Calculated properties

Crystal & Space group & System & Functional & Remark & Result & experimental value \\
\hline
S1 Sb2 Se1 Te1 & R3m & - & PBE+D3(BJ) & without LO-TO splitting & highest zone-center phonon 232 cm-1 & - \\
B4 MgO(11-20) surface & - & slab thickness = 16.5 Å & HSE06 & - & calculated smallest direct gap 4.718 eV & bulk MgO (rock salt, Fm-3m): band gap 7.83 eV \\
Cd2AsBr & P3m1 & (11-20) surface, 8.3 Å film & MACE-MPA-0 (machine-learned potential) & - & surface energy 0.23 J/m2 & - \\
TiSiC$_2$ & P3m1 & neutral Si-on-Ti antisite defect (site 2 of 2), 32-atom cell, chemical potentials of the pure elements & SevenNet-0 (machine-learned potential) & - & formation energy 0.12 eV & - \\
TiNbRu$_4$Al$_2$(10-10) surface & R-3m & slab thickness = 6.2 Å & r2SCAN & - & work function 4.20 eV & - \\
AgAu$_4$CuSn$_6$ & R3 & - & PET-OMAD-S (machine-learned potential) & - & elastic Debye temperature 177.2 K & - \\
r-BN & - & ultrathin sheet, 4L & rVV10 & - & electron effective mass 0.50 m_e & - \\
Fe$_5$Co$_2$Ni$_3$ & P2/m & - & EAM (force field) & - & volume 11.4 Å³/atom & - \\
In$_2$TeSe & P6$_3$mc & ultrathin sheet, 2L & LDA & doubtful & electron affinity 4.66 eV & - \\
ThSbTe & P4/nmm & - & PET-OMat-S (machine-learned potential) & - & formation energy -1.05 eV/atom & - \\
TaW$_2$ZrSeS$_7$ & Pm & - & r²SCAN+rVV10 & doubtful: it includes the strain energy of another functional's geometry & energy of mixing from TaW2ZrS8 and TaW2ZrSe8 in the Pmm2 structure 6.868 meV/atom & - \\
NaAu2 & I41/amd & neutral Au vacancy, under -0.5% of biaxial strain in the (001) plane, 24-atom cell, Na-rich & revPBE & - & formation energy 0.49 eV & - \\
SrZn$_2$Ag(110) surface & P4/mmm & slab thickness = 7.3 Å & r2SCAN & - & density of states within about 0.2 eV of the Fermi level 0.577 states/eV per atom & - \\
Sb$_2$Se$_3$ & Pnma & ultrathin sheet, 2L & HSE06+D3(BJ) & - & ionization potential 5.33 eV & Sb2Se3 (orthorhombic, Pbnm setting, Pnma): ionisation energy 5.13 eV ((100) face, XPS valence band edge and secondary electron cut-off) \\
WMoTe$_4$ & C2/m & ultrathin sheet, number of layers: 1 & rev-vdW-DF2 & - & electron affinity 3.89 eV & - \\
Fe & - & (111)-cut slab, approximately 8 Å thick & PBE & - & magnetic moment 2.50 μB/atom & - \\
TiVCN & R3m & neutral H interstitial defect, 28-atom cell, chemical potentials of the pure elements & PET-OMat-S (machine-learned potential) & - & formation energy 1.36 eV & - \\
α-quartz GeO$_2$(0001) surface & - & slab thickness = 7.5 Å & PBE & - & electron affinity 5.11 eV & - \\
TaW & Cmmm & (010) surface, 13.7 Å film & PBE & doubtful: it includes the strain energy of another functional's geometry & surface energy 2.77 J/m2 & - \\
PbF$_2$(111) surface & Fm-3m & slab thickness = 13.6 Å & PBEsol & - & surface energy 0.23 J/m2 & - \\
Ni3In2Sb2 & C2/m & (001) surface, 14.9 Å film & LDA & - & density of states within about 0.2 eV of the Fermi level 0.395 states/eV per atom & - \\
NbAl$_{12}$(001) surface & Im-3 & slab thickness = 3.8 Å & optB88-vdW & - & calculated band gap 0.00 eV & - \\
Ge$_{11}$Si$_3$ & P1 & neutral Ge vacancy (site 1 of 11), cell size N$_{atoms}$ = 42 & PBEsol & - & mean outward shift of the defect site's first shell of neighbours -0.379 Å; largest shift of a host atom 0.409 Å & - \\
InN(11-20) surface & - & slab thickness = 3.6 Å & PBE & - & surface energy 1.04 J/m2 & - \\